Compound  Space group  System  measured  Functional  Remark  Result
Y₅Rh₁₁Co₄C₄  P4/mmm  -  -  PBE  -  largest spin moment on one atom 0.400 μB
Li₃CuF₆  Pna2₁  -  -  HSE06  -  largest spin moment on one atom 1.202 μB
YNMO (Y₂NiMnO₆)  P-6m2  -  Y2NiMnO6 (P21/c): ordered moment 3.12 μB (for Mn, 10 K, neutron powder diffraction)  PBEsol  -  largest spin moment on one atom 3.433 μB
TaMoIn₆  P4/mmm  +1.5% biaxial strain parallel to (100)  -  PBE+rVV10L  -  largest spin moment on one atom 1.027 μB
Gd₂Ta₂O₇Cl₂  C2/m  -  -  PBE+U  -  largest spin moment on one atom 6.840 μB
Li2MnCoO3  P212121  -  -  r2SCAN  -  largest spin moment on one atom 4.340 μB
Fe₅CdO₈  I-4m2  -  -  r2SCAN  -  largest spin moment on one atom 4.080 μB
Ba3Eu2Nb4O15  P-3m1  -  -  PBE+U  -  largest spin moment on one atom 6.720 μB
K₂SrNiN₆O₁₂  Fm-3  at 1.5 gigapascals  -  PBEsol  -  largest spin moment on one atom 1.367 μB
La₃Cr₅PbO₁₄  P321  -  -  r2SCAN  -  largest spin moment on one atom 2.840 μB
CaFe₂B₂O₇  R-3c  -  -  PBE+U  -  largest spin moment on one atom 4.210 μB
EuHfO₂Cl₂  P4mm  -  -  PBE  -  largest spin moment on one atom 6.946 μB
MgGdAl2  Pnma  -  -  PBE+U  -  largest spin moment on one atom 7.040 μB
Cr₂Nb₄Si₅  Ibam  -  -  PBE  -  largest spin moment on one atom 0.310 μB
NaCrAsO₄  P-1  -  -  PBE+U  -  largest spin moment on one atom 3.720 μB
LaBiFe₂O₆  R3  +0.8% biaxial strain parallel to (0001)  -  r2SCAN  -  largest spin moment on one atom 3.933 μB; energy relative to the unstrained cell 1.688 meV/atom; mean in-plane stress, positive in tension 2.699 GPa
Cs₂AgV₃F₁₂  R-3m  -  -  PBE+U  -  largest spin moment on one atom 1.900 μB
Mn3Pd5Sn2  R-3m  -  -  PBE  -  largest spin moment on one atom 4.020 μB
CoNiTi₂O₆  R3  under uniaxial strain of +3.6% in the [0001] direction  -  LDA  not the ground state  largest spin moment on one atom 2.505 μB
ordered K₀.₅Rb₁.₅NiO₂  Amm2  -2.4% biaxial strain parallel to (001)  -  WC  -  largest spin moment on one atom 1.187 μB
Pb₃VMnO₈  R3m  -  -  PBEsol  -  largest spin moment on one atom 1.562 μB
Ba2FeNbO6  P4/mmm  -  -  HSE06  -  largest spin moment on one atom 4.221 μB
potassium manganese fluoride (KMnF₃)  P4/mmm  -  KMnF3 (Pnma): ordered moment 4.8 μB (for Mn, give or take 0.2, at 10 K, by neutron diffraction, on a powder)  LDA  -  largest spin moment on one atom 4.511 μB
ordered Cr₂S₁.₅Se₁.₅  R3  uniaxial strain ∥ [0001]: +1.6%, transverse dimensions constant  -  LAK  -  largest spin moment on one atom 2.990 μB